r2SCAN+D3(BJ) run on InHf5N4 (Pm) finished: volume = 14.0 Å³/atom
PBEsol+D3 run on CaClI (C2/m), +3% axial strain along [001] at fixed cross-section (remark: without LO-TO splitting) finished: highest-frequency Γ mode without LO–TO splitting = 240 cm^-1
hybrid DFT (HSE06) run on RhGaS (Pmn21), +2% uniaxial strain along [010] (remark: without LO-TO splitting) finished: highest-frequency Γ mode without LO–TO splitting = 415 cm^-1
DFT (PBEsol) run on zinc blende magnesium selenide (F-43m), shear strain of +3.6% between the [001] and [110] directions finished: E_strained − E_unstrained = 2.353 meV/atom, shear stress = 0.802 GPa
BEEF-vdW run on TaB2 (tantalum diboride) (Pmmn) finished: volume = 10.5 Å³/atom [expt.: TaB2 (P6/mmm): volume 8.90 Å³/atom (diffraction)]
hybrid DFT (HSE06) run on CuPt (P4/nmm), same cell size and shape as PtAu finished: theoretical band gap Eg = 0.00 eV
DFT (PBEsol) run on Hg3CdMgO5 (P1) (remark: doubtful) finished: static dielectric constant κ = 19.1
DFT (PBEsol) run on InPd4Sr (F-43m) finished: formation energy per atom = -0.50 eV per atom
HSE06+D3 run on Kr (krypton) (Pm-3n), pressurized to 6 GPa finished: theoretical band gap Eg = 8.55 eV [expt.: Kr (solid, Fm-3m) at ambient pressure: band gap 11.7 eV (20 K, optical absorption)]
DFT (r2SCAN) run on MgPb4S5 (R-3m), pressurized to 1 GPa finished: volume = 24.4 Å³/atom
DFT (r2SCAN) run on Ir7Co (Fm-3m) finished: softest optical mode frequency at q = 0 (negative if unstable) = 97.62 cm^-1
DD-PBE0 run on In2Te5 (diindium pentatelluride) (I4/m) finished: theoretical band gap Eg = 1.43 eV
TM run on CoIrNb (P63/mmc), pressurized to 4 GPa finished: N(E) within ~0.2 eV of EF = 0.758 states/eV per atom
optB88-vdW run on InAuIrZr (F-43m) finished: theoretical band gap Eg = 0.00 eV
hybrid DFT (HSE06) run on α-Zr2N2S, uniaxial strain ∥ [0001]: -2.4% finished: theoretical lowest direct bandgap = 2.554 eV
WC run on Ga2V2Y (I4/mmm), pressurized to 10 GPa finished: N(E) within ~0.2 eV of EF = 0.947 states/eV per atom